Calculated properties

formula  symmetry  system  theory  remark  result  experiment
ordered PbSe0.25Te0.75  Pm  neutral point defect Se(Te) (site 2 of 3), 32-atom cell, from the pure elements  HSE06  -  formation energy E_f -0.20 eV  -
K2LiCrF6  Fm-3m  Zn substituting for Cr, 1 in 4  PBEsol  -  ΔE_sub 2.08 eV  -
Y3AlInN5  Imm2  -  r2SCAN  -  formation enthalpy -1.26 eV/atom  -
Ti2C (dititanium carbide)  I41/amd  point defect Na(Ti), 1 in 16  r2SCAN  -  ΔE_sub 3.94 eV  -
Zr2VS4Te2  -  sheet  HSE06  doubtful  electron work function 6.07 eV  -
Nb5GaSn2  C2/c  (001) surface, 11.5 Å film  PBEsol  -  E_surf 2.04 J/m2  -
Ag2HgSnS3Te  Cm  neutral point defect V(Te), 32-atom cell, from the pure elements  PBEsol  -  formation energy E_f 0.81 eV  -
Mg14GaSn  P-6m2  neutral Mg vacancy (next to 12 Mg), 32-atom cell, from the pure elements  HSE06  doubtful: it includes the strain energy of another functional's geometry  formation energy E_f 0.87 eV  -
Cd4HgSTe4  R3m  (11-20) face, 4.5 Å film  EV93  -  electron affinity (EA) 3.08 eV  -
CoO8Cl2  R-3  sheet, 1 layer  HISS  -  magnetization M 0.27 μB/atom  -
Ta4Mo3  R3m  Nb substituting for Mo (next to 1 Mo and 7 Ta), 1 in 12  r2SCAN  -  ΔE_sub 0.42 eV  -
Mg2Co3Ga  P63/mmc  (10-10) surface, 12.6 Å film  PET-OMat-S (machine-learned potential)  -  E_surf 1.51 J/m2  -
WFe2Al  P4/mmm  (110) face, 8.1 Å film  HSEsol  -  computed E_gap 0.00 eV  -
SnSi3Se8  C2  -  PBEsol  -  static relative permittivity 10.1  -
ordered RuSi0.5Ge0.5  P21  -  PBEsol  -  formation energy referenced to the P213 phases of RuSi and RuGe 13.37 meV atom⁻¹  -
Pb3O4 (lead(II,IV) oxide)  Pbam  point defect Tl(Pb) (site 1 of 2), 16.7% Tl  PBEsol  -  computed widest band gap in the vicinity of the Fermi level 0.615 eV; computed HOMO-LUMO gap 0.000 eV  undoped Pb3O4 (red lead, P42/mbc): band gap = 2.14 eV
Al2Si2O7  C2/m  -  LDA  -  conduction-band effective mass 0.43 m_0  -
Cu7Al3  C2/m  -  PET-OMat-S (machine-learned potential)  -  lowest optical-branch frequency at the BZ center (negative for an imaginary mode) 83.23 cm^-1  -
NbRuAl2  P4/mmm  -  LAK  -  average DOS within approximately ±0.4 eV of the Fermi level 0.539 states/eV per atom  -
In3Ga5P7As  Pmm2  point defect Pb(Ga) (site 4 of 5), 1 in 10  HSE06  -  computed widest band gap in the vicinity of the Fermi level 0.751 eV; computed HOMO-LUMO gap 0.000 eV  -
V4MnIr5  P4/mmm  -  PBEsol  -  formation enthalpy -0.43 eV/atom  -
Cd2Zn3S2Se3  Imm2  (100) face, 6.0 Å film  HISS  -  computed E_gap 2.93 eV  -
Li5NbO5  C2/c  neutral point defect Li(Nb), 44-atom cell  MS1  -  net μ_spin per cell 4 μ_B; largest local spin magnetic moment μ_spin 0.653 μ_B  -
lithium niobite (LiNbO2)  -  point defect Sb(Li), 1 in 8  MS0  doubtful: it includes the strain energy of another functional's geometry  ΔE_sub 8.53 eV  -
YPd2Si  P63/mmc  (10-10) face, 3.7 Å film  HSE06  doubtful: it includes the strain energy of another functional's geometry  E_surf 1.70 J/m2  -
Ag3Cu  P4/nmm  -  HSE06  -  computed E_gap 0.00 eV  -
Ca2Pd3  Cmce  -  PET-OMat-S (machine-learned potential)  -  bulk modulus K 68 GPa  -
MoNi8  I4/mmm  (100) face, 11.2 Å film  HISS  doubtful: the cells may be in different spin or electronic states, so their differences needn't come from the stated change  electron work function 4.84 eV  -
Sc2Ag3  I4/mmm  point defect Cd(Ag) (next to 9 Ag and 5 Sc), 1 in 15  vdW-DF-C09  doubtful: it includes the strain energy of another functional's geometry  ΔE_sub 0.02 eV  -
La3Mn2N5  Immm  -  HSE12s  not the ground state  computed E_gap 0.00 eV  -
TiS2  C2/m  sheet, 1 layer  LDA  -  computed E_gap 0.00 eV  TiS2 (P-3m1): band gap = 1.0 eV (film, 1 layer, ARPES)
Ca3Mg2Al  P2/m  neutral point defect Mg(Al), 48-atom cell  rMS-RPBEl  -  average DOS within approximately ±0.4 eV of the Fermi level 0.666 states/eV per atom  -